Measurements on unstrained SnO2 (cassiterite (rutile structure), P42/mnm) find a bulk modulus of 212.3 GPa (298 K, adiabatic). Calculations on rutile SnO2 (space group P42/mnm) (+2.25% biaxial strain in the (001) plane) with GGA-PBEsol yield a compression modulus of 160 GPa.

When AlH3 (Pnnm) is measured, the volume is 9.52 Å³/atom (293 K, diffraction). Calculations on AlH3 (space group R-3c) with GGA-PBE yield a mean atomic volume of 8.9 Å^3/atom.

Measurements on BAs (F-43m) find a thermal conductivity of 1320 W/(m K) (295 K). With GGA-PBEsol, we obtain for cubic BAs (space group F-43m) an orientation-averaged phonon thermal conductivity at room temperature of 1216 W m⁻¹ K⁻¹ and a Tr(κL)/3 at room temperature with zero isotopic mass variance of 1397 W m⁻¹ K⁻¹.

In the lab, unstrained CdF2 (Fm-3m) shows a smallest direct gap of 8.7 eV. Calculations on fluorite cadmium fluoride (space group Fm-3m, no. 225) (uniaxially strained by -2% along [001]) with r2SCAN+rVV10 yield a theoretical direct band gap of 4.178 eV.

In experiments on HfH2 (I4/mmm), the volume is 8.77 Å³/atom (diffraction). Calculations on epsilon-hafnium dihydride (space group I4/mmm, no. 139) with DFT-LDA yield a mean atomic volume of 8.3 Å^3/atom.

With GGA-PBEsol, we obtain for LiPN2 (space group I-42d, no. 122) a compression modulus of 138 GPa.

Calculations on Cd3Se2Te (space group P-3m1, no. 164) with DFT-LDA yield a theoretical energy gap of 0.00 eV.

With GGA-PBE, we obtain for TiAl3-type InPd3 an electronic density of states near the Fermi level (within about 0.2 eV) of 0.421 states/eV per atom and an average Fermi velocity of 6.311 10⁵ m/s.

In the lab, CdO (Fm-3m) at ambient pressure shows a volume of 12.95 Å³/atom (diffraction). Calculations on CdO (space group Fm-3m) (at 4 GPa) with GGA-PBEsol yield a mean atomic volume of 12.6 Å^3/atom.

Calculations on Al4PSb3 (space group R3m, no. 160) with GGA-PBEsol (remark: doubtful: the gap is so narrow that the bands may be inverted) yield an effective mass of electrons of 0.13 mₑ.

With GGA-PBEsol, we obtain for GaBAs2 (space group P-4m2) a Debye temperature ΘD from the average sound velocity of 440.4 K.

With modified Tersoff (force field), we obtain for 2H-silicon (+1.5% [1-100]/[11-20] shear strain) a lowest q = 0 optical phonon frequency ν_opt (minus sign if imaginary) of 183.5 1/cm.

As measured, unstrained NaNCO (R3m) has a volume of 13.93 Å³/atom (diffraction). With GGA-PBEsol, we obtain for NaNCO (space group R3m) (-0.75% biaxial strain in the (0001) plane) a mean atomic volume of 14.0 Å^3/atom.

Calculations on CaAuAs (space group F-43m, no. 216) with DFT-LDA yield a lowest q = 0 optical phonon frequency ν_opt (minus sign if imaginary) of 106.8 1/cm.

Calculations on L10 PtZn (at 7.5 GPa) with PET-OMAD-S (machine-learned potential) (remark: without LO-TO splitting) yield a top zone-centre optical mode of 222 1/cm.

Calculations on CaGaO (space group P4/nmm, no. 129) with GGA-PBEsol (remark: without LO-TO splitting) yield a top zone-centre optical mode of 384 1/cm.

Calculations on antiperovskite Sr3NSb with GGA-PBEsol yield a polycrystalline shear modulus in the Voigt-Reuss-Hill approximation of 41.60 GPa, a Young's modulus (Voigt–Reuss–Hill average) of 97.95 GPa, an elastic stiffness coefficient c11 of 111.5 GPa, an elastic stiffness coefficient c12 of 20.13 GPa and an elastic stiffness coefficient c44 of 39.07 GPa.

In experiments on LaCuO2 (R-3m) at ambient pressure, the volume is 18.10 Å³/atom (diffraction). With r2SCAN meta-GGA, we obtain for delafossite LaCuO2 (space group R-3m, no. 166) (at 4 GPa) a mean atomic volume of 17.5 Å^3/atom.

With GGA-PBEsol, we obtain for MgZnSe2 (space group R-3m) a lattice constant a of 3.794 Å, a cell parameter along the c axis of 18.59 Å, a density of 5.325 g/cm³, an average nearest-neighbor distance of 2.664 Å, a minimum distance from Mg to its nearest neighbors of 2.721 Å and a largest Mg–ligand distance in the first coordination shell of 2.721 Å.

Calculations on rock-salt SrS (space group Fm-3m) with GLLB-SC yield a hole conductivity effective mass (directional harmonic mean) of 0.643 mₑ.

With PET-OMat-S (machine-learned potential), we obtain for GaBP2 (space group P3m1) (remark: doubtful) an orientation-averaged phonon thermal conductivity at room temperature of 44.33 W m⁻¹ K⁻¹, a lattice thermal conductivity perpendicular to the c axis at room temperature of 45.56 W m⁻¹ K⁻¹, a phonon thermal conductivity along the c-axis at room temperature of 41.87 W m⁻¹ K⁻¹ and a Tr(κL)/3 at room temperature with zero isotopic mass variance of 46.84 W m⁻¹ K⁻¹.

As measured, Mg2Si (Fm-3m) has a volume of 21.22 Å³/atom (diffraction). With DFT-LDA, we obtain for beta-magnesium silicide a mean atomic volume of 20.8 Å^3/atom.

In the lab, CdTe (F-43m) shows a volume of 34.01 Å³/atom (diffraction). Calculations on zinc-blende cadmium telluride with GGA-PBE yield a mean atomic volume of 36.1 Å^3/atom.

With PET-OMat-S+D3(BJ) (machine-learned potential), we obtain for HgZn2SeTe2 (space group I-4m2, no. 119) (remark: without LO-TO splitting) a top zone-centre optical mode of 192 1/cm.